Calculated properties

DFT (PBEsol) gives palladium-site gold in orthorhombic PdZnAl6 [Pmmm, No. 47] (16.7% Au substitution) an average DOS within approximately ±0.4 eV of the Fermi level of 0.351 states/eV per atom.
DFT (PBE) gives the (010) surface of ZrTiN [Cmmm] (3.8 Å film) an E_surf of 2.31 J/m².
Experimentally, K2GeAs2 (Ibam) has a = 7.028, b = 13.292, c = 6.548 Å (diffraction, on the paper's own axes). DFT (PBEsol) gives orthorhombic K2GeAs2 [Ibam, No. 72] an a-axis length of 6.943 Å, a lattice parameter b of 13.27 Å and a c lattice constant of 6.549 Å.
PBE+D3 predicts that the rhombohedral Al2PAs(11-20) surface [R3m, No. 160] (film thickness 3.9 Å) has a conduction band minimum below the vacuum level of 3.70 eV.